Calculated properties

ordered GaTe0.5Se0.5 (P-6m2), under 1 GPa pressure | PBE+D3(BJ) | V/N 26 Å3/atom
MoRu (P-6m2), under 2.5 GPa pressure | DFT (r2SCAN) | V/N 14 Å3/atom
orthorhombic Mo2C | CHGNet 0.3.0 (machine-learned potential) | V/N 13 Å3/atom
ordered Ge0.875Si0.125 (C2/m), +1% biaxial strain parallel to (001) | Tersoff (force field) | V/N 23 Å3/atom
Hf5Zr2C7 (C2/m) | DFT-PBEsol | V/N 12 Å3/atom
VMoS4 (P2_1/c), under 5 GPa pressure | MACE-MPA-0 (machine-learned potential) | V/N 16 Å3/atom
3C-GaP | DFT-PBE | V/N 21 Å3/atom; vs measured: volume 20.24 Å³/atom (diffraction)
InAlN2 (R3m), at 3 GPa | DFT-PBEsol | V/N 13 Å3/atom
BiSbS3 (C2), +3.6% biaxial strain parallel to (100) | CHGNet 0.3.0 (machine-learned potential) (remark: doubtful: it relaxed to a cell whose proportions differ from the given one's by over 8%) | V/N 27 Å3/atom
wurtzite GaAs, +3.6% uniaxial strain parallel to [0001] | AM05 | V/N 24 Å3/atom; vs measured: unstrained GaAs (F-43m): volume 22.59 Å³/atom (diffraction)
epsilon-InSe (P-6m2), +1% biaxial strain in the (0001) plane | PBE+D3(BJ) | V/N 29 Å3/atom
W2MoO9 (Cmmm), at 2.5 GPa | DFT-PBE | V/N 15 Å3/atom